First-principles data

DFT (PBE) gives La₂Ag₃Pd₃Al₄ (#38) (-2.4% biaxial strain in the (100) plane) a volume of 19.1 Å³/atom. DFT-LDA predicts that CuBiSbCl (P3m1) has a volume of 28.5 Å³/atom. DFT (PBEsol) gives W3MoO12 (P4) (-2% biaxial strain in the (001) plane) a volume of 13.1 Å³/atom. GFN1-xTB (tight binding) predicts that InGa₂P₂As (#44) (-1.2% uniaxial strain along [100]) has a volume of 23.6 Å³/atom. When VN (Fm-3m) is measured, the volume is 8.79 Å³/atom (diffraction). vdW-DF-cx gives vanadium mononitride (#129) a volume of 8.6 Å³/atom. SevenNet-0 (machine-learned potential) gives Cd₃S₂Se (#139) a volume of 21.9 Å³/atom. rVV10 predicts that AlB₂N₃ (#155) (at 2 GPa) has a volume of 9.9 Å³/atom. DFT-LDA gives Pb2Zr2N3F3 (Pmmm) (at 15 GPa) a volume of 13.1 Å³/atom. When BaBiO3 (C2/m) is measured, the volume is 16.51 Å³/atom (diffraction). DFT (PBEsol) predicts that monoclinic barium bismuthate (#12) has a volume of 16.5 Å³/atom. DFT (PBEsol) predicts that HfZrW2Mo2 (Imm2) (at 6 GPa) has a volume of 17.4 Å³/atom. PET-OMat-S (machine-learned potential) gives TiSiC2 (P3m1) (-1% biaxial strain in the (0001) plane) a volume of 11.7 Å³/atom. MACE-MPA-0 (machine-learned potential) gives RbPb₂O₆I (#225) a volume of 17.3 Å³/atom.